DFT results

CsN3 [No. 12] | r2SCAN+rVV10 | enthalpy of formation -0.24 eV per atom; vs measured: CsN3 (I4/mcm): formation enthalpy = -9.92 kJ/mol
Na3SbAs2F18 [No. 147] | r2SCAN | enthalpy of formation -2.63 eV per atom
Cu2LaSi2 [No. 139] | r2SCAN | enthalpy of formation -0.61 eV per atom
Au2Cd [Immm] | r2SCAN | enthalpy of formation -0.16 eV per atom
GaCdI3 [No. 148] | r2SCAN+rVV10 | enthalpy of formation -0.49 eV per atom
Bi2Cd2Ba [No. 139] | r2SCAN+rVV10 | enthalpy of formation -0.53 eV per atom
zinc-blende AlAs [F-43m] | r2SCAN | enthalpy of formation -0.63 eV per atom; vs measured: formation enthalpy = -27 kcal/mol
Zn17Y2 [No. 166] | r2SCAN | enthalpy of formation -0.28 eV per atom; vs measured: formation enthalpy = -533 kJ/mol (298 K, Zn vapour pressure)
Sc3TaC2 [R-3m] | r2SCAN | enthalpy of formation -0.56 eV per atom
Ba3(AsO4)2 [R-3m] | r2SCAN | enthalpy of formation -2.52 eV per atom; vs measured: formation enthalpy = -3421.7 kJ/mol, or -2.728 eV/atom (298.15 K)
Tl5Rh3Sr [No. 191] | r2SCAN | enthalpy of formation -0.11 eV per atom
Th2C [No. 227] | r2SCAN | enthalpy of formation -0.25 eV per atom
NaSi3BO8 [No. 2] | r2SCAN+rVV10 | enthalpy of formation -2.90 eV per atom
Nb4Ag2O11 [No. 35] | r2SCAN | enthalpy of formation -2.40 eV per atom
CuTh2Te6 [P21/m] | r2SCAN+rVV10 | enthalpy of formation -1.01 eV per atom
Ni2LiP2 [No. 139] | r2SCAN | enthalpy of formation -0.65 eV per atom
ScCdKTe3 [No. 65] | r2SCAN | enthalpy of formation -1.12 eV per atom
Ti2TlCsO5 [No. 8] | r2SCAN | enthalpy of formation -2.68 eV per atom
WNbLiO6 [No. 143] | PBEsol | enthalpy of formation -2.40 eV per atom
Be2Cu2Ca3As4 [No. 164] | r2SCAN+rVV10 | enthalpy of formation -0.84 eV per atom
PdMgK2F6 [No. 12] | rev-vdW-DF2 | enthalpy of formation -2.66 eV per atom
RaHBr [No. 187] | r2SCAN | enthalpy of formation -1.51 eV per atom
Cu4Li3Se4 [No. 12] | r2SCAN+rVV10 | enthalpy of formation -0.66 eV per atom
PbLiPO4 [No. 9] | PBEsol | enthalpy of formation -2.13 eV per atom